DFT results

In experiments on BaCd2As2 (P-3m1), the band gap is 0.73 eV (powder, photoluminescence). According to evGW0, CaAl2Si2-type BaCd2As2 (No. 164) has a calculated bandgap of 0.84 eV.

According to HSE06, KSnSbAs2 (No. 160) has a calculated bandgap of 0.28 eV.

At the r2SCAN level, LaPd5Al2 (No. 139) shows a calculated bandgap of 0.00 eV.

At the HSE06 level, CuAlSn2As4 (No. 82) shows a calculated bandgap of 0.63 eV.

At the r2SCAN level, EuOs4Sb12 (Im-3) shows a calculated bandgap of 0.00 eV.

At the r2SCAN+rVV10 level, LiCu5Be(BF4)F12 (No. 1) shows a calculated bandgap of 1.05 eV.

According to r2SCAN, RbKSnO2 (No. 11) has a calculated bandgap of 1.59 eV.

According to DD-r2SCANH with spin-orbit coupling, Tl2TeO3 (thallium tellurite) (No. 31) has a calculated bandgap of 3.35 eV.

According to PBEsol, BaHf2N3 (No. 139) has a calculated bandgap of 0.00 eV.

At the PBEsol level, BaIn6 (Cmmm) shows a calculated bandgap of 0.00 eV.

In the lab, Zr2N2S (P63/mmc) shows an optical gap of 2.9 eV (film, nanostructure, 99 nm, ellipsometry). At the HSE06 level, beta-Zr2N2S shows a calculated bandgap of 1.43 eV.

At the HSE06 level, RbTlI6 (Pmn21) shows a calculated bandgap of 2.33 eV.

According to HSE06, KAl(SO4)2 (P-3) has a calculated bandgap of 8.09 eV.

At the r2SCAN+rVV10 level, Tl2BaBr4 (No. 59) shows a calculated bandgap of 2.07 eV.

At the HSE06 level, ZnAlSbTe (No. 9) shows a calculated bandgap of 2.10 eV.

At the PBEsol level, Pd6Ga2C (No. 225) shows a calculated bandgap of 0.00 eV.

According to evGW0, NaGaS2 (No. 122) has a calculated bandgap of 4.73 eV.

At the r2SCAN level, SmCu2Ge2 (No. 139) (remark: 4f levels left out) shows a calculated bandgap of 0.00 eV.

At the G0W0 with spin-orbit coupling level, HgAl2Te4 (I-4) shows a calculated bandgap of 2.05 eV.

In experiments on BiPdTe (P213), the band gap is 0 eV (cobaltite type, a metal, no gap). According to r2SCAN, BiPdTe (No. 198) has a calculated bandgap of 0.00 eV.

At the r2SCAN+rVV10 level, La2ZnO4 (No. 139) shows a calculated bandgap of 1.03 eV.

At the r2SCAN+rVV10 level, RaMgBiSb (No. 129) shows a calculated bandgap of 0.00 eV.

According to r2SCAN, TlBaO3 (No. 74) has a calculated bandgap of 0.00 eV.

At the HSE06 level, CaCdGe2N4 (No. 82) shows a calculated bandgap of 2.71 eV.